First-principles data

Crystal & Symmetry & Functional & Remark & Result & experiment \\
\hline
yttrium cobalt nitride Y₃Co₂N₃ & I4/mmm, #139 & r2SCAN & the magnetic order is undecided & largest atomic magnetic moment 1.48 μB; μ_0M_s 0.00 T; absolute DOS spin polarization at EF 0.0 %; energy of the lowest non-ferromagnetic order relative to the ferromagnetic state -1 meV per magnetic atom & - \\
lutetium iron oxide Lu₂FeO₅ & C2/c, #15 & r2SCAN+U & - & largest atomic magnetic moment 3.37 μB; μ_0M_s 0.00 T; energy of the lowest non-ferromagnetic order relative to the ferromagnetic state -17 meV per magnetic atom & - \\
potassium gallium ruthenium oxide KGaRuO₄ & C2, #5 & PBE & - & largest atomic magnetic moment 0.91 μB; μ_0M_s 0.00 T; energy of the lowest non-ferromagnetic order relative to the ferromagnetic state -12.9 meV per magnetic atom & - \\
ThOBr & P4/nmm & r2SCAN+rVV10 & - & largest atomic magnetic moment 0.24 μB; μ_0M_s 0.14 T; absolute DOS spin polarization at EF 62 %; energy of the lowest non-ferromagnetic order relative to the ferromagnetic state 5.3 meV per magnetic atom & - \\
manganese cobalt silicide MnCoSi & P4/nmm, #129 & r2SCAN & - & largest atomic magnetic moment 3.61 μB; μ_0M_s 0.00 T; absolute DOS spin polarization at EF 0.0 %; energy of the lowest non-ferromagnetic order relative to the ferromagnetic state -75.9 meV per magnetic atom & MnCoSi (TiNiSi type, Pnma): ordered moment 2.6 μB (for Mn) \\
lead manganese iodide PbMnI₄ & P2/m, #10 & r2SCAN+U+rVV10 & - & largest atomic magnetic moment 4.65 μB; μ_0M_s 0.00 T; energy of the lowest non-ferromagnetic order relative to the ferromagnetic state -1 meV per magnetic atom & - \\
intermetallic Fe₁₁Co₃Au₂ & Pm3̄m, #221 & r2SCAN & - & largest atomic magnetic moment 3.04 μB; μ_0M_s 2.16 T; absolute DOS spin polarization at EF 46 %; energy of the lowest non-ferromagnetic order relative to the ferromagnetic state 228.8 meV per magnetic atom & - \\
zinc cobalt fluoride ZnCoF₅ & C2/c, #15 & r2SCAN+U & - & largest atomic magnetic moment 3.10 μB; μ_0M_s 0.00 T; energy of the lowest non-ferromagnetic order relative to the ferromagnetic state -20 meV per magnetic atom & - \\
Br₂Cl₂KMn & R3, #146 & PBE & - & largest atomic magnetic moment 3.41 μB; μ_0M_s 0.00 T; energy of the lowest non-ferromagnetic order relative to the ferromagnetic state 0.0 meV per magnetic atom & - \\
Li5OsO6 & C2/m & r2SCAN & - & largest atomic magnetic moment 0.41 μB; μ_0M_s 0.00 T; energy of the lowest non-ferromagnetic order relative to the ferromagnetic state -2 meV per magnetic atom & - \\
barium nickel technetium oxide Ba₂NiTcO₆ & R3̄m, #166 & r2SCAN+U & the magnetic order is undecided & largest atomic magnetic moment 1.68 μB; μ_0M_s 0.26 T; energy of the lowest non-ferromagnetic order relative to the ferromagnetic state 0.0 meV per magnetic atom & - \\
intermetallic GdRh₃Pb₂ & P3̄m1, #164 & r2SCAN & - & largest atomic magnetic moment 7.04 μB; μ_0M_s 0.00 T; absolute DOS spin polarization at EF 0.0 %; energy of the lowest non-ferromagnetic order relative to the ferromagnetic state -1 meV per magnetic atom & - \\
protactinium platinum silicide PaPtSi & P6₃/mmc, #194 & r2SCAN & - & largest atomic magnetic moment 0.24 μB; μ_0M_s 0.00 T; absolute DOS spin polarization at EF 0.0 %; energy of the lowest non-ferromagnetic order relative to the ferromagnetic state -2 meV per magnetic atom & - \\
calcium manganese antimonide CaMn₂Sb₂ & P3̄m1, #164 & r2SCAN & - & largest atomic magnetic moment 4.24 μB; μ_0M_s 0.00 T; energy of the lowest non-ferromagnetic order relative to the ferromagnetic state -234.9 meV per magnetic atom & ordered moment 3.38 μB (for Mn, by neutron diffraction, on a powder, where another study found 2.8 μB) \\
orthoferrite EuFeO₃ & - & r2SCAN+U & - & largest atomic magnetic moment 5.98 μB; μ_0M_s 0.00 T; energy of the lowest non-ferromagnetic order relative to the ferromagnetic state -86 meV per magnetic atom & saturation magnetisation 0.00829 T (orthoferrite (perovskite), 298 K, weak net moment of canted antiferromagnet) \\
nickel vanadium sulfide NiV₃S₆ & P1̄, #2 & r2SCAN & - & largest atomic magnetic moment 1.49 μB; μ_0M_s 0.21 T; absolute DOS spin polarization at EF 100 % & - \\